Ba2Ag2NiO2Se2 (I4/mmm): calculated and measured properties

Lattice constant c: calculated: DFT (r2SCAN) 20.19 Å | measured: 19.888 Å (5 K, powder neutron diffraction)
Lattice constant a: calculated: DFT (r2SCAN) 4.204 Å | measured: 4.21 Å (5 K, powder neutron diffraction)